Simulation summary

Calculations on Tc3Co3BP2 [P-62m] with PBE yield a V/N of 11 Å³ per atom. With r²SCAN+D4, we obtain for GaGeBr5 [P-1] (remark: without LO-TO splitting) a top zone-centre optical mode of 306 cm^-1. With r²SCAN, we obtain for RaBaFeWO6 [I-4m2] a calculated density of 8.40 g/cm^3, an E_hull (compound itself excluded from the hull) of 26 meV per atom and a cohesive energy of 5.92 eV atom⁻¹. In the lab, KIO3 (triclinic, P1) shows a density of 3.89 g/cm³. Calculations on KIO3 [R3m] with r²SCAN yield a calculated density of 2.48 g/cm^3 and a cohesive energy of 3.00 eV atom⁻¹. Calculations on P2O5 [Fdd2] with r²SCAN yield a r2SCAN electronic dielectric constant of 2.43. Experiment gives MgSO4 (Pnma) a volume of 11.30 Å³/atom (4 K, diffraction). With r²SCAN, we obtain for MgSO4 [Pnma] a V/N of 11 Å³ per atom. Calculations on TeSe2 [C2] with derived from diffusion Monte Carlo on cohesion (with LDA's fixed nodes, against r²SCAN+rVV10) yield a reduction in cohesive energy by diffusion Monte Carlo of 0.21 eV atom⁻¹. Calculations on ZrVSi [P4/nmm] with r²SCAN yield a calculated density of 5.78 g/cm^3, an E_hull (compound itself excluded from the hull) of -68 meV per atom, a cohesive energy of 5.82 eV atom⁻¹ and a density of states at the Fermi level of 0.42 per eV per atom. Calculations on LaGeI [P-3m1] with r²SCAN+rVV10 yield a G of 11 GPa and a Young's modulus (Y) of 29 GPa. With PBE, we obtain for MnOBr [R-3] a magnetization M of 0.0 μ_B/atom. With HSEsol, we obtain for NaTm2AgTe4 [C2/m] a V/N of 29 Å³ per atom. Calculations on Ba3Bi2TeO9 [P-3c1] with r²SCAN yield a magnetization M of 0.0 μ_B/atom. With DD-RSH-CAM with spin-orbit coupling, we obtain for alpha-CsCl a calculated difference between the lowest direct and fundamental band gaps (E_dir − E_g) in DD-RSH-CAM of 0.00 eV. In the lab, Cr5Si3 (I4/mcm) shows a density of 5.9 g/cm³ (tetragonal, from X-rays). Calculations on W5Si3-type Cr5Si3 with r²SCAN yield a calculated density of 5.88 g/cm^3. With PBE, we obtain for GdZnSi [P-6m2] a calculated density of 6.86 g/cm^3, an E_hull (compound itself excluded from the hull) of 7 meV per atom, a cohesive energy of 3.75 eV atom⁻¹ and a density of states at the Fermi level of 0.49 per eV per atom. Calculations on LaSbSe [Pnma] with vdW-DF3-opt2 yield a V/N of 28 Å³ per atom.